{"formula": "La2SnO (lanthanum tin oxide)", "sg": "P4/nmm", "xc": "r2SCAN+rVV10", "bulk modulus K [GPa]": 71}
{"formula": "WB4", "sg": "P63/mmc", "xc": "DFT (r2SCAN)", "bulk modulus K [GPa]": 305, "expt.": "WB4 (hexagonal hP10, P63/mmc): bulk modulus 262.5 GPa (single crystal, 295 K, single-crystal X-ray diffraction under pressure to 54 GPa)"}
{"formula": "Sc3SbN2", "sg": "P6_3/mmc", "xc": "r2SCAN+rVV10", "bulk modulus K [GPa]": 145}
{"formula": "BaCuSn3", "sg": "I4mm", "xc": "r2SCAN+rVV10", "bulk modulus K [GPa]": 56}
{"formula": "KHC5O4S2", "sg": "P21/c", "xc": "DFT (r2SCAN)", "bulk modulus K [GPa]": 13}
{"formula": "Ti8H (titanium hydride)", "sg": "P-3m1", "xc": "DFT (r2SCAN)", "bulk modulus K [GPa]": 119}
{"formula": "orthorhombic LaGaO3", "sg": "Pnma", "xc": "DFT (r2SCAN)", "bulk modulus K [GPa]": 180, "expt.": "bulk modulus 172 GPa (isothermal equation of state from diffraction to 2.2 GPa)"}
{"formula": "Ag7Au2", "sg": "P-31m", "xc": "DFT (r2SCAN)", "bulk modulus K [GPa]": 114}